Simulation summary

Within HSE06, MnP-type IrSi is found to have a density of states N(E) averaged over approximately E$_{F}$ ± 0.4 eV of 0.292 states/eV per atom.

orthorhombic Sr$_{2}$LiCuP$_{2}$ (space group #25) ((2+2) SL) was studied in PBEsol, where its G$_{Hill}$ equals 39.11 GPa, its VRH Young's modulus equals 95.53 GPa, its VRH Poisson's ratio equals 0.221, its polycrystalline longitudinal elastic wave velocity v$_{l}$ equals 5.178 km/s, its S-wave velocity of the polycrystalline material equals 3.098 km/s and its Debye temperature (elastic) equals 370.6 K.

LiNbO2 (space group P63/mmc) was studied in PBEsol+DMFT, where its largest paramagnetic-state d-shell local moment at long times equals 0.000 μB and its instantaneous d-shell moment (maximum over sites) equals 1.511 μB.

When BaN2 (C2/c) is measured, the volume is 18.39 Å³/atom (295 K, diffraction). monoclinic BaN$_{2}$ (space group #15) was studied in PBEsol, where its mean atomic volume equals 18 A^3/atom.